Formula & Symmetry & System & expt. & Functional & Result \\
\hline
AgCr2Te4 & Fd-3m & - & a = 11.371 Å (diffraction) & DFT-PBEsol & lattice constant a 11.28 Å; density 6.690 g/cm³; mean distance to the nearest neighbour 2.683 Å \\
CuAu-ordered CuInTe2 & P-4m2 & at 2 GPa & CuInTe2 (I-42d) at ambient pressure: density = 6.02 g/cm³ (298 K) & DFT-PBEsol & lattice constant a 4.331 Å; lattice constant c 6.098 Å; density 6.294 g/cm³; mean distance to the nearest neighbour 2.591 Å; mean distance from the Te site to its 4 nearest neighbours 2.654 Å \\
K2Si4O9 & P-1 & -2.4% uniaxial strain along [100] & unstrained K2Si4O9 (phase not stated): density = 2.335 g/cm³ & DFT-PBEsol & lattice constant a 4.849 Å; lattice constant b 8.456 Å; lattice constant c 12.24 Å; density 2.355 g/cm³; mean distance to the nearest neighbour 1.746 Å; shortest distance from K to its first shell of neighbours 2.635 Å \\
F6FeMgTl2 & Cmmm & - & - & PBE+U & lattice constant a 5.874 Å; lattice constant b 5.956 Å; lattice constant c 8.459 Å \\
CoAg2Al & P3m1 & spins alternating (0001) planes & - & DFT-PBE & lattice constant a 2.852 Å; lattice constant c 8.724 Å; density 8.150 g/cm³; mean distance to the nearest neighbour 2.603 Å \\
AlInN4Sc2 & Pmmm & under biaxial strain of -1.5% in the (001) plane & - & DFT-PBE & lattice constant a 3.083 Å; lattice constant b 4.444 Å; lattice constant c 6.383 Å; density 5.463 g/cm³; mean distance to the nearest neighbour 2.153 Å; shortest distance from N to its first shell of neighbours 2.081 Å \\
Au6BiIn4Sn & C2/m & - & - & DFT-PBE & lattice constant a 14.71 Å; lattice constant b 5.030 Å; lattice constant c 9.533 Å; density 11.61 g/cm³; mean distance to the nearest neighbour 2.891 Å; β of the conventional cell 127.1 ° \\
GeSi2 & P-3m1 & under biaxial strain of -1% in the (0001) plane & - & DFT-PBEsol & lattice constant a 3.856 Å; lattice constant c 9.563 Å; density 3.474 g/cm³; mean distance to the nearest neighbour 2.357 Å; shortest distance from Si to its first shell of neighbours 2.349 Å; longest distance from Si to its first shell of neighbours 2.372 Å \\
Se4SnZr & P-4m2 & external pressure of 2 GPa & - & DFT-PBE & lattice constant a 4.603 Å; lattice constant c 7.068 Å; density 5.830 g/cm³; mean distance to the nearest neighbour 2.671 Å; shortest distance from Sn to its first shell of neighbours 2.716 Å; longest distance from Sn to its first shell of neighbours 2.716 Å \\
MgZnO2 & Pmmn & -1% biaxial strain in the (010) plane & - & DFT-PBEsol & lattice constant a 2.978 Å; lattice constant b 4.280 Å; lattice constant c 5.927 Å; density 5.349 g/cm³; mean distance to the nearest neighbour 2.090 Å; shortest distance from Zn to its first shell of neighbours 2.120 Å \\
Ge3Pd3PtSi & Pm & under biaxial strain of -1% in the (001) plane & - & DFT-PBE & lattice constant a 5.732 Å; lattice constant b 3.567 Å; lattice constant c 6.315 Å; density 9.778 g/cm³; mean distance to the nearest neighbour 2.493 Å; shortest distance from Ge to its first shell of neighbours 2.518 Å \\
CInTiZr & P-6m2 & - & - & DFT (r2SCAN) & lattice constant a 3.253 Å; lattice constant c 14.62 Å; density 6.591 g/cm³; mean distance to the nearest neighbour 2.425 Å \\
BiMn2O6Sb & Cmcm & - & - & PBE+U & lattice constant a 8.367 Å; lattice constant b 13.44 Å; lattice constant c 5.707 Å \\
N2O3Zr3 & Cmcm & uniaxial strain ∥ [001]: -0.5% & - & DFT-PBEsol & lattice constant a 4.038 Å; lattice constant b 10.60 Å; lattice constant c 10.52 Å; density 5.158 g/cm³; mean distance to the nearest neighbour 2.097 Å; shortest distance from Zr to its first shell of neighbours 2.076 Å \\
alpha-tin monoxide & P4/nmm & - & a = 3.802, c = 4.836 Å (litharge type (B10), 299 K), density = 6.446 g/cm³ (tetragonal) & rev-vdW-DF2 & lattice constant a 3.846 Å; lattice constant c 4.845 Å; density 6.243 g/cm³; mean distance to the nearest neighbour 2.246 Å \\
SnSi4Ge5 & Cm & +0.8% uniaxial strain along [001] & - & DFT-PBEsol & lattice constant a 13.27 Å; lattice constant b 3.999 Å; lattice constant c 9.879 Å; density 4.332 g/cm³; mean distance to the nearest neighbour 2.427 Å; shortest distance from Ge to its first shell of neighbours 2.394 Å \\